Bi₂Cs₃Rb₃ [P3m1, No. 156], +1.6% biaxial strain in the (0001) plane, other dimensions held by PBEsol → density of states N(E) averaged over approximately EF ± 0.2 eV 0.674 states/eV per atom, strain energy Es 1.901 meV per atom, mean in-plane stress (negative in compression) 0.366 GPa
GaHg₂NaO₄ [I4̄2m, No. 121] by MACE-MPA-0 (machine-learned potential) → formation energy from the elements -1.15 eV atom⁻¹
BiNaO₆SrZr [F4̄3m, No. 216] by DD-PBE0 → calculated smallest direct gap 3.593 eV
Mn5Mo2 [I4/mmm] by r2SCAN+rVV10 (remark: doubtful) → formation energy from the elements 0.20 eV atom⁻¹
Be₂Se₅Zn₃ [R3m, No. 160] by HSE06 (remark: doubtful: it includes the strain energy of another functional's geometry) → formation energy from the elements -0.85 eV atom⁻¹
BaNbO₆ScSn [R3m, No. 160] by PBEsol → V/N 13.7 Å³ per atom
C3H5N9 [P-1], -1% biaxial strain in the (001) plane by LDA → calculated smallest direct gap 3.377 eV
AgAu₂Sb [P4/mmm, No. 123] by LDA (remark: without LO-TO splitting) → top zone-centre optical mode 158 cm⁻¹
C₄H₅BrN₂O [P1̄, No. 2], at 1 GPa by r2SCAN+D3(BJ) → V/N 10.1 Å³ per atom; vs lab value: C4H5BrN2O (P-1) at ambient pressure: volume 11.53 Å³/atom (293 K, diffraction)
Co₄NiRu₂ [R3m, No. 160] by optPBE-vdW (remark: doubtful: it includes the strain energy of another functional's geometry) → formation energy from the elements 0.17 eV atom⁻¹
VSn4S10 [P-3m1] by rMS-RPBEl (remark: doubtful: it includes the strain energy of another functional's geometry) → formation energy from the elements -0.34 eV atom⁻¹
VIrCoNi [Pmmm] by MACE-MPA-0 (machine-learned potential) → formation energy from the elements -0.31 eV atom⁻¹